DFT results

Cs4BeAsP in R3m
functional: PET-OMAD-S (machine-learned potential)
volume: 39.8 Å³ per atom

SrBaLi$_2$Sb$_2$ in P$\bar{3}$m1
functional: HSE06
lattice constant a: 4.854 Å
lattice constant c: 8.762 Å
density: 4.480 g/cm³
mean distance to the nearest neighbour: 3.043 Å
shortest distance between two atoms: 2.806 Å

SnCuCoTi in F$\bar{4}$3m, substitutional As on the Sn site (AsSn), substitution level 1/8
functional: r2SCAN
remark: doubtful: the moment doesn't fit the electron count, so bands are partly filled on this k-mesh
net spin moment of the cell: 1.175 μB
largest spin moment on one atom: 0.713 μB

Sc9ZrAl2 in P4/mmm, neutral Zr-on-Sc antisite (site 3 of 4), 24-atom cell
functional: PBEsol
density of states within about 0.4 eV of the Fermi level: 1.251 states/eV per atom

Ni2CuAl4 in C2/m
functional: r2SCAN
formation energy: -0.45 eV per atom

Mn$_2$PbCl$_6$ in P$\bar{3}$1m
functional: HSE06
calculated band gap: 4.25 eV

BaCuZnAl in R3m, neutral H interstitial, 32-atom cell, from the pure elements
functional: MACE-MPA-0 (machine-learned potential)
formation energy: -0.58 eV

Sn$_3$In$_3$Sr$_2$BaH$_3$ in R3
functional: r2SCAN
formation energy: -0.53 eV per atom

MnMoAs in F$\bar{4}$3m
functional: PET-OMat-S (machine-learned potential)
lowest optical phonon at the zone centre (negative if imaginary): 204.3 cm⁻¹

Pt$_4$Yb$_3$ in R$\bar{3}$, substitutional Pd on the Pt site (PdPt) (site 1 of 3), substitution level 1/16
functional: r2SCAN
substitution energy: 0.44 eV

GaIr$_2$TiLa (100) surface in I$\bar{4}$m2, 6.1 Å thick film
functional: r2SCAN
density of states within about 0.2 eV of the Fermi level: 0.612 states/eV per atom

LuSb2O4Cl in P4/mmm, N substituting for O, 1 in 16
functional: HISS
calculated widest gap near the Fermi level: 1.579 eV
net spin moment of the cell: 1 μB
largest spin moment on one atom: 0.367 μB

orthorhombic SnS in Pnma, substitutional Rh on the Sn site (RhSn), substitution level 1/16
functional: PBE0-1/3
calculated widest gap near the Fermi level: 1.683 eV
calculated gap between filled and empty levels: 1.683 eV
net spin moment of the cell: 1 μB
largest spin moment on one atom: 0.655 μB
experimental value: undoped SnS (orthorhombic, Pnma): band gap = 1.07 eV (ceramic)

ScSbSe (110) surface in P4/nmm, 13.4 Å thick film
functional: r2SCAN+rVV10
remark: doubtful
density of states within about 0.2 eV of the Fermi level: 0.473 states/eV per atom

Ni$_4$CaSi$_2$ (101) surface in I4/mcm, 5.1 Å thick film
functional: PBEsol
remark: doubtful: the cells may differ in a second way, such as a distortion that only some of them made, so their differences needn't come from the stated change
density of states within about 0.2 eV of the Fermi level: 0.649 states/eV per atom

MnCo2Sn in Fm-3m, Cu substituting for Co, 1 in 16
functional: PBEsol
substitution energy: 0.71 eV

gold tin telluride AuSn3Te4 in R3m, neutral Te vacancy (V_Te) (site 3 of 4), relative to the pure elements, supercell of 32 atoms
functional: HSE06
remark: doubtful: it includes the strain energy of another functional's geometry
formation energy: 0.94 eV

CrAsTe in Pca21, (100) surface, 12.6 Å film
functional: PBEsol
surface energy: 0.82 J/m²

Pd$_5$CrTe in P4/mmm, substitutional I on the Te site (ITe), substitution level 1/4
functional: r2SCAN
remark: not the ground state
substitution energy: 1.44 eV

HfO$_2$ in P4$_2$/nmc
functional: HSE06
lattice constant a: 3.576 Å
lattice constant c: 5.185 Å
density: 10.54 g/cm³
mean distance to the nearest neighbour: 2.064 Å
shortest distance between two atoms: 2.064 Å
experimental value: HfO2 (phase not stated): density = 10.108 g/cm³ (X-ray diffraction)

ordered GaAs$_{0.6}$Sb$_{0.4}$ (100) surface in I$\bar{4}$m2, 6.2 Å thick film
functional: HISS
electron affinity: 4.59 eV

In6SSe8 in Cm
functional: HISS
calculated widest gap near the Fermi level: 1.456 eV
calculated gap between filled and empty levels: 1.456 eV

Zr$_2$Hf$_3$S$_9$Se in P3m1, neutral Zr vacancy defect (VZr) (site 2 of 2), relative to the pure elements, supercell of 45 atoms
functional: optB88-vdW
remark: doubtful: it includes the strain energy of another functional's geometry
formation energy: 7.50 eV

Ga2Te3Se2 in C2/m
functional: r2SCAN+D4
remark: doubtful: the cell and its end members may not have kept one structure
energy of mixing from Ga2Se5 and Ga2Te5 in the C2/m structure: 2.068 meV/atom